Formula  Space group  System  Method  Calculated band-gap energy [eV]  lab value
BeAg2Br4  I-42m  -  M06-SX  3.89  -
ordered Sn0.25Ge0.75S2  P-4  in the unit cell of SnGe3Se8  HSE06  3.35  -
Ar  Pm-3n  -  rVV10  8.00  Ar (solid): band gap = 14.2 eV (direct)
NaSr2AsO  P4/mmm  -  HSE12s  1.16  -
FeSb2  Pnnm  -  HSE06  0.83  band gap = 0.03 eV (marcasite, single crystal, electrical resistivity)
Sn2HfS3Se3  P3m1  -  DD-r²SCANH  1.63  -
AuPO4  I-4  -  WC  1.60  -
AlB4N5  I-4  -  DSH  6.00  -